{"compound": "Al1 O6 Sc1 Y2", "system": "slab model of the (11-20) surface, t ≈ 8 Å, outermost O atoms replaced with S", "method": "WC", "electron affinity (EA) [eV]": 4.10}
{"compound": "ordered Ge₀.₁₂₅Si₀.₈₇₅", "space_group": "#25", "system": "Ga_Ge defect, site fraction 1/4", "method": "DFT (PBEsol)", "substitutional energy [eV]": 0.47}
{"compound": "Mo1 N2 V1", "space_group": "#187", "method": "PET-MAD-S 1.6 (machine-learned potential)", "cell volume per atom [Å3/atom]": 9.3}
{"compound": "rock-salt CaSe", "space_group": "#225", "system": "(001) face, 11.9 Å thin film", "experiment": "CaSe (Fm-3m): electron affinity = 2.32 eV (temperature dependence of conductivity and thermionic emission)", "method": "DFT (PBE)", "electron affinity (EA) [eV]": 2.60}
{"compound": "Au2PbP2", "space_group": "Cmcm", "system": "Bi substituting for Pb, 1 in 6", "method": "DFT (PBEsol)", "substitutional energy [eV]": -0.02}
{"compound": "ordered HfGe₀.₅Si₀.₅O₄", "space_group": "#82", "system": "vanadium replacing Hf (site 2 of 2), site fraction 1/4", "method": "DFT (PBEsol)", "net spin magnetization integrated over the cell [μB]": 1, "largest on-site spin moment [μB]": 1.012}
{"compound": "Ge1 Mo1 Si1", "space_group": "#107", "system": "Cᵢ⁰ defect, periodic cell with 27 atoms", "method": "DFT (PBE)", "electronic density of states near the Fermi level (within about 0.4 eV) [states/eV per atom]": 0.238}
{"compound": "Gd1 Ni5", "space_group": "#191", "method": "DFT (PBEsol)", "electronic density of states near the Fermi level (within about 0.4 eV) [states/eV per atom]": 1.107, "spin polarization around the Fermi energy [%]": -21.91, "largest on-site spin moment [μB]": 6.754}
{"compound": "Nb1 S4 Sn1", "space_group": "#10", "method": "PBE+D3(BJ)", "bulk modulus B [GPa]": 39}
{"compound": "Hf1 N3 Ti2", "space_group": "#164", "system": "Mo_Ti defect, 12.5% Mo substitution", "method": "r2SCAN meta-GGA", "electronic density of states near the Fermi level (within about 0.4 eV) [states/eV per atom]": 0.368}
{"compound": "MgInAlO4", "space_group": "R3m", "system": "neutral Al-on-In antisite, 28-atom cell, from the pure elements", "method": "revPBE+D3", "remark": "doubtful: it includes the strain energy of another functional's geometry", "formation energy [eV]": -3.07}
{"compound": "Bi3 Sb1 Se3 Te3", "space_group": "#8", "method": "PBE+D3", "formation enthalpy [eV atom⁻¹]": -0.27}
{"compound": "Ag1 F2 H1", "space_group": "#166", "system": "Mn_Ag defect, site fraction 1/8", "method": "DFT (PBEsol)", "unit-cell parameter a [Å]": 3.542, "length of lattice vector c [Å]": 14.83, "average nearest-neighbor distance at the 6-coordinate dopant site [Å]": 2.110, "change in average atomic volume [%]": -3.245}
{"compound": "Co2 Hg1 Ti1", "space_group": "#225", "method": "PET-OMat-S (machine-learned potential)", "formation enthalpy [eV atom⁻¹]": 0.01}
{"compound": "HfGe2SiO8", "space_group": "P2", "system": "neutral Ge vacancy (site 2 of 2), 24-atom cell", "method": "DFT-LDA", "remark": "doubtful: the moment doesn't fit the electron count, so bands are partly filled on this k-mesh", "calculated maximum bandgap in the neighbourhood of the Fermi energy [eV]": 2.869, "calculated energy gap between occupied and unoccupied states [eV]": 0.000}
{"compound": "ZnSnTe3", "space_group": "R3m", "system": "(11-20) surface, 4.2 Å film", "method": "DFT (PBEsol)", "calculated electronic band gap [eV]": 0.87}